First-principles data

GGA-PBEsol gives Cs2RbIrO6 (Fm-3m) a formation energy of -1.08 eV/atom. GGA-PBEsol gives Mn2FeAl3 (P4/mmm) (-1% biaxial strain in the (001) plane) (remark: doubtful) a ΔE vs. the undeformed cell of 2.023 meV per atom. r²SCAN gives Cs2PuO2Br4 (C2/m) a net magnetic moment μ of 0.22 μB per atom. MACE-MPA-0 (machine-learned potential) predicts that EuMg2Au2 (I4/mmm) has a formation energy of -0.64 eV/atom. r²SCAN gives Pt2Ni3 (Immm) (remark: doubtful) a net magnetic moment μ of 0.64 μB per atom. PET-OMat-S (machine-learned potential) gives RbMgCrBr6 (P312) a volume per atom of 34.6 Å³ per atom. BEEF-vdW predicts that Zr4NbCN4 (R3m) has an electronic density of states near the Fermi level (within about 0.2 eV) of 0.336 states/eV per atom. TM predicts that In2AlAs3 (I4/mmm) (fixed In2GaAs3 cell) has an electronic density of states near the Fermi level (within about 0.2 eV) of 0.502 states/eV per atom. HSE06+D3 predicts that C6H3F3 (C2/c) has a unit-cell edge length a of 8.131 Å, a cell length b of 10.77 Å, a c-axis length of 7.382 Å, a volumetric mass density of 1.653 g/cm³, an average distance from each atom to its closest neighbor of 1.211 Å and a conventional-cell β of 124.8 degrees. Experiment gives it a = 7.424, b = 11.59, c = 7.047 Å (single crystal, 233 K, single-crystal X-ray diffraction, on the paper's own axes). TASK gives CSe2 (P42/mnm) (remark: doubtful) an electron effective mass of 1.59 m0. TM predicts that Heusler MnCo2Si (-2.4% (001) biaxial strain) has an electronic density of states near the Fermi level (within about 0.2 eV) of 0.305 states/eV per atom, an average Fermi velocity of 5.073 10⁵ m/s, a near-EF spin polarization of 100 %, a largest local spin magnetic moment μ_spin of 2.941 μ_B, a ΔE vs. the undeformed cell of 14.44 meV per atom and an average in-plane normal stress (+ tensile, − compressive) of -8.497 GPa. In the lab, unstrained MnCo2Si (Heusler, Fm-3m) shows an ordered moment of 3.57 μB (for Mn). HSE predicts that In3GaAs3Sb (Amm2) has a lowest zone-center optical phonon frequency (negative if imaginary) of 44.69 1/cm. MACE-MPA-0 (machine-learned potential) gives Al7P4Sb3 (R3m) a GH of 31.16 GPa, a Young's modulus (Voigt–Reuss–Hill average) of 81.89 GPa, an elastic stiffness constant C11 of 119.0 GPa, an elastic stiffness constant C12 of 50.33 GPa, an elastic stiffness constant C13 of 47.47 GPa and an elastic stiffness constant C33 of 132.3 GPa. LDA gives La3Sn4Ge2 (C2/m) a volume per atom of 26.3 Å³ per atom. r²SCAN predicts that Sr2Cu2MgO2Se2 (I4/mmm) has an electron effective mass of 0.22 m0. GGA-PBEsol predicts that B2 HfRu (Pm-3m) has a bulk elastic modulus of 217 GPa. HSE gives Co4AgRu5 (P4/mmm) (+1% uniaxial strain along [100]) (remark: doubtful) a net magnetic moment μ of 1.71 μB per atom. HISS predicts that LaNd2SnO (P4/mmm) (+1% biaxial strain in the (001) plane) (remark: doubtful: the cells may be in different spin or electronic states, so their differences needn't come from the stated change) has a net magnetic moment μ of 1.39 μB per atom. SevenNet-0 (machine-learned potential) predicts that Rb2LaYTe4 (P2/m) has a volume per atom of 40.0 Å³ per atom. HSE06+D3 gives C8H4N2 (P21/c) (at 1.5 GPa) a first-shell H bond distance (max.) of 1.080 Å and a relative change in volume ΔV/V0 of -9.597 %. MS1 gives In6PBi2Sb3 (Cm) ([001] axis strained uniaxially by +3%) an electronic density of states near the Fermi level (within about 0.4 eV) of 0.090 states/eV per atom. HSE06+D3(BJ) gives hexagonal ditungsten trinitride (at 1.5 GPa) a calculated bandgap of 0.00 eV. r²SCAN predicts that γ-Ba4Ta2O9 (P63/m) ([1-100] axis strained uniaxially by -1.2%) has an average lateral strain of 0.407 %. GGA-PBEsol gives Pt5RuZn4 (P4/mmm) a formation energy of -0.30 eV/atom. r²SCAN gives CsNiBr3 (P63/mmc) a formation energy of -1.39 eV/atom. GGA-PBEsol predicts that Y3Ni2MnAl3 (P-62m) (spins parallel) has a unit-cell edge length a of 6.918 Å, a c-axis length of 3.915 Å, a volumetric mass density of 5.321 g/cm³ and an average distance from each atom to its closest neighbor of 2.692 Å. WC gives V4Co5Sb5 (I-4) ((100) in-plane biaxial strain of +2%, no out-of-plane cell relaxation) a calculated bandgap of 0.59 eV. BLYP gives Ta8Pt (I4/mmm) a calculated bandgap of 0.00 eV. EAM (force field) gives W6PtCu (P4/mmm) a bulk elastic modulus of 149 GPa. PBEsol+DMFT gives CrGaB2O6 (R-3) ([0001] axis strained uniaxially by +1.5%) a maximum dynamically screened moment of a d shell in the paramagnetic state of 2.967 μ_B and a max. instantaneous d moment of 3.097 μ_B. MACE-MPA-0+D3(BJ) (machine-learned potential) predicts that MgSc2SnO6 (P-3m1) has a bulk elastic modulus of 92 GPa. HSEsol+SOC predicts that CaLaIrZn (Amm2) ([001] axis strained uniaxially by -2.25%) has an electronic density of states near the Fermi level (within about 0.2 eV) of 0.516 states/eV per atom, an average Fermi velocity of 4.114 10⁵ m/s, a ΔE vs. the undeformed cell of 2.423 meV per atom and a σ (uniaxial, tension positive) of -1.419 GPa.